{"formula": "Ru2MoNb", "sg": "#123", "case": "(100) biaxial strain, ε = +0.75%", "xc": "PET-OMAD-S (machine-learned potential)", "volume [Å³ per atom]": 15.0}
{"formula": "AlB3N4", "sg": "#44", "case": "at 1 GPa", "xc": "PET-OMat-S+D3(BJ) (machine-learned potential)", "volume [Å³ per atom]": 10.2}
{"formula": "NbTaAsP", "sg": "#25", "case": "+1.6% strain applied along the [010] axis", "xc": "PBEsol", "volume [Å³ per atom]": 16.4}
{"formula": "Cd4SSeTe2", "sg": "Pm", "xc": "PET-MAD-S 1.6 (machine-learned potential)", "lowest optical phonon at the zone centre (negative if imaginary) [cm⁻¹]": 20.05}
{"formula": "strontium hydride fluoride (SrHF)", "sg": "#216", "xc": "PBEsol", "static dielectric constant": 8.1}
{"formula": "RuRh", "sg": "P-6m2", "xc": "PBEsol", "formation energy [eV per atom]": 0.02}
{"formula": "Ni4SiGe3", "sg": "Pm", "case": "-1% uniaxial strain along [010]", "xc": "r2SCAN", "lattice constant a [Å]": 5.310, "lattice constant b [Å]": 3.361, "lattice constant c [Å]": 5.783, "density [g/cm³]": 7.735, "mean distance to the nearest neighbour [Å]": 2.310, "shortest distance from Ge to its first shell of neighbours [Å]": 2.318}
{"formula": "Na9Ga4", "sg": "Cmcm", "xc": "r2SCAN", "longest distance from Na to its first shell of neighbours [Å]": 3.934}
{"formula": "PZO (PbZrO3)", "sg": "#62", "xc": "HSE06@PBE", "calculated smallest direct gap [eV]": 3.841}
{"formula": "Nb2Hf3C5", "sg": "#139", "xc": "r2SCAN", "volume [Å³ per atom]": 12.0}
{"formula": "aluminum (Al)", "sg": "#225", "xc": "SCAN", "volume [Å³ per atom]": 16.1, "lab value": "volume = 16.60 Å³/atom (diffraction)"}
{"formula": "Ga", "sg": "I-43d", "case": "+0.8% uniaxial strain along [111]", "xc": "r2SCAN", "volume [Å³ per atom]": 17.8, "lab value": "unstrained Ga (Cmcm): volume = 18.63 Å³/atom (220 K, diffraction)"}